Computed values

## GeTe4Zr (Cmc21)
HSE06@PBE results
calculated energy gap: 0.61 eV
expt.: band gap 0.5 eV (photoresponse onset)

## GaLuO3 (C2/m)
PBEsol results
calculated energy gap: 2.78 eV